Formula	Space group	Case	Theory	Remark	Result	experiment
ZnCdS2	P3m1	(11-20) facet, film thickness 5.9 Å	PBEsol	-	surface energy 0.4 J/m2	-
HfZr3N4	P-1	C substituting for N (site 5 of 5), 1 in 16	r²SCAN	-	electronic density of states near the Fermi level (within about 0.4 eV) 0.301 states/eV per atom	-
3R-molybdenum diselenide	R3m	atomically thin sheet, 3 ML	HSE06	doubtful: the step to a band edge, which was taken from another method's bands, may not hold here	calculated Eg (direct) 1.980 eV	bulk MoSe2 (P63/mmc): smallest direct gap = 1.47 eV (single crystal, optical absorption)
GaS	-	neutral Ga vacancy in a sheet, 36-atom cell, Ga-rich	vdW-DF2	doubtful: it includes the strain energy of another functional's geometry	defect formation energy 2.9 eV	-
ZnHgS2	P3m1	-	PET-OMat-S (machine-learned potential)	-	frequency of the lowest Γ-point optical mode (negative values denote imaginary frequencies) 44.19 cm-1	-
diamond-cubic Ge	Fd-3m	(001) surface, 8.6 Å film, hydrogen-capped	LDA	-	valence band maximum below the vacuum level 4.9 eV	-
delta-titanium nitride	-	-	revPBE	-	electronic density of states near the Fermi level (within about 0.2 eV) 0.406 states/eV per atom; mean carrier speed at the Fermi energy 7.281 10⁵ m/s	-
zinc-blende gallium arsenide	F-43m	(110) facet, film thickness 10.0 Å	LDA	-	valence band maximum below the vacuum level 5.1 eV	ionisation energy = 5.56 eV (single crystal, (110) face, cleaved surface, photoelectric yield)
Al4TaTi	Amm2	-	rSCAN	-	electronic density of states near the Fermi level (within about 0.4 eV) 0.403 states/eV per atom	-
Sn2ZrSe3S3	-	atomically thin sheet	WC	doubtful: it includes the strain energy of another functional's geometry	E_form -0.7 eV atom⁻¹	-
MgSn3O4	Pmm2	sheet, 1 layer	r2SCAN+rVV10	doubtful	valence band maximum below the vacuum level 5.6 eV	-
Co3Ge2Se2	R-3m	-	PBEsol	-	E_form -0.1 eV atom⁻¹	-
zinc-blende scandium nitride	-	lead-for-scandium substitution, substitution level 1/16	r²SCAN	-	lattice parameter along the a axis 4.905 Å; average distance from the dopant site to its 4 nearest neighbors 2.353 Å; relative variation of the volume per atom 2.019 %	-
Ga2AsSb	P3m1	-	PBE	-	lattice parameter along the a axis 4.227 Å; lattice parameter c 6.966 Å	-
Sn2SiGe3	Cm	(010) facet, hydrogen-terminated film, 6.3 Å thick	PET-OMat-S (machine-learned potential)	-	E_surf with the bulk solid and H2 molecules as reference states 0.255 J/m2	-
VNbO5	Cm	(010) facet, film thickness 5.6 Å	LDA	doubtful: it includes the strain energy of another functional's geometry	surface energy 0.7 J/m2	-